Calculated properties

At the rev-vdW-DF2 level, Sn2S3Se in P-1, No. 2 (-3.6% biaxial strain in the (001) plane) shows a V/N of 23.0 Å3/atom. According to MACE-MPA-0+D3(BJ) (machine-learned potential), Mg3Hg2SeTe4 in R3m (+2% biaxial strain in the (0001) plane, other dimensions held) has an E_strain of 7.506 meV/atom and a mean biaxial stress (tension positive) of 1.742 GPa. At the r2SCAN meta-GGA level, Pt2NbLi in P4/mmm, No. 123 (+1% biaxial strain in the (001) plane) shows a DOS within ~0.2 eV of E_F of 0.578 states/eV per atom, an average band velocity magnitude at E_F of 5.691 10⁵ m/s, an E_strain of 2.252 meV/atom and a mean biaxial stress (tension positive) of 2.133 GPa. According to DFT-LDA, Mo2NiSi2 in C2/m, No. 12 (+2% uniaxial strain along [001]) has a calculated energy band gap of 0.00 eV. According to PET-OMat-S (machine-learned potential), PtS in Fm-3m has a V/N of 16.2 Å3/atom. In the lab, PtS (P42/mmc) shows a volume of 18.36 Å³/atom (diffraction). At the r2SCAN meta-GGA level, Cu3Au-type SnPd3 (-3% biaxial strain in the (111) plane) shows a V/N of 15.6 Å3/atom. Experiment gives unstrained SnPd3 (Pm-3m) a volume of 15.71 Å³/atom (diffraction). At the AM05 level, FeRh5 in P4/mmm, No. 123 shows a DOS within ~0.4 eV of E_F of 1.352 states/eV per atom and a largest on-site spin moment of 2.447 μ_B. At the r2SCAN meta-GGA level, Fe3TiY2Ge4 in C222, No. 21 shows a DOS within ~0.2 eV of E_F of 0.389 states/eV per atom, a spin polarisation near the Fermi level of -10.11 % and a largest on-site spin moment of 2.685 μ_B. At the r2SCAN meta-GGA level, Ag2Ba3P4 in C2/m, No. 12 (remark: doubtful) shows a DOS within ~0.2 eV of E_F of 0.331 states/eV per atom. According to r2SCAN meta-GGA, stannite SnCdCu2Te4 (+2% uniaxial strain along [110]) (remark: doubtful: the gap is so narrow that the bands may be crossed or inverted) has a calculated lowest direct bandgap of 0.109 eV. At the DFT (PBEsol) level, MoRu4Co3 in Cmm2 (at 4.5 GPa) shows a net spin moment of 0.14 μ_B/atom. According to r2SCAN meta-GGA, 2H β-CuCNS (-1.5% uniaxial strain along [11-20]) has an electron effective mass of 0.76 m0.